Calculated properties

tetragonal HfZrBi (P4/nmm, no. 129) / r²SCAN+rVV10 / ΔE_f: -0.2 eV per atom
La2BiI2 (R-3m) / rev-vdW-DF2 / calculated density: 6.22 g cm⁻³ / signed distance to the hull of all other phases (positive above): -8 meV atom⁻¹ / DOS at the Fermi level: 0.42 per eV per atom
pyrochroite Mn(OH)2 (P-3m1) / r²SCAN+rVV10 / mean atomic volume: 9 A^3/atom; vs lab value: volume = 8.20 Å³/atom (300 K, diffraction)
Ge, doped with 10^19.8 cm⁻³ Ga and 10^20.7 cm⁻³ Sn, grown at 900 °C / VASP (PBEsol with hybrid band edges) (remark: in holes, at the solubility limit) / log₁₀ of the upper limit on doping in cm⁻³: 20.67
CsBaBiF6 (P21/m), metal: Li, role: cathode / r2SCAN meta-GGA / average potential for lithium uptake down to 1.5 V: 2.47 V / capacity for lithium uptake on discharge to 1.5 V: 181 mAh/g / volumetric change when discharged against lithium to a 1.5 V cut-off: 18 %
orthorhombic MgAlSi (Pnma, no. 62) / r2SCAN meta-GGA / ΔE_f: 0.0 eV per atom
TbCuAs2 (P4/nmm), (102) surface / RPBE / RPBE adsorption energy of H: -0.12 eV / E_ads of CH3 (RPBE): 0.66 eV / ΔE(*H) − ΔE(*CH3) (GGA-RPBE): -0.78 eV
orthorhombic NdMg2Ni (Cmcm, no. 63) / r2SCAN meta-GGA / calculated density: 4.83 g cm⁻³ / signed distance to the hull of all other phases (positive above): 0 meV atom⁻¹ / DOS at the Fermi level: 0.60 per eV per atom
Br|Ge1Si1|CN at +2% strain with 25×10¹² electrons per cm² / VASP (PBE, rigid bands) / band gap change due to the Stark effect: 38 meV / applied gate bias: 1.46 V / t_CET: 1.45 nm
rhombohedral Ca3LaBi3 (R3c, no. 161) / HSE06 hybrid DFT / computed E_g (direct): 0.91 eV
monoclinic Cu5Zn2Sc2S8 (Pm, no. 6) / r2SCAN meta-GGA / mean atomic volume: 18 A^3/atom
SrIBr (Pnma) / vdW-DF3-opt2 / calculated density: 5.00 g cm⁻³ / signed distance to the hull of all other phases (positive above): -33 meV atom⁻¹
cubic triberyllium dinitride / r2SCAN meta-GGA / ΔE_f: -1.2 eV per atom; vs lab value: formation enthalpy = -589 kJ/mol, or -1.22 eV/atom (cubic)
+2% strained surface of H2N–Si–O–Si(O)–OCH3 dimers / r²SCAN ΔSCF with a full core hole / O 1s core-level shift: 0.28 eV / ΔE_B(Si 2p) of the left atom: 1.33 eV / Si 2p binding energy shift of the right atom: 2.08 eV
hexagonal Hf4NS (P6_3/mmc, no. 194) / r2SCAN meta-GGA / calculated density: 12.15 g cm⁻³ / signed distance to the hull of all other phases (positive above): 27 meV atom⁻¹ / atomization energy per atom: 6.77 eV per atom / DOS at the Fermi level: 0.37 per eV per atom
Si: silicon with 1 B and 1 Si added, structure 70493e / r2SCAN meta-GGA / net change in energy since the start: -0.16 eV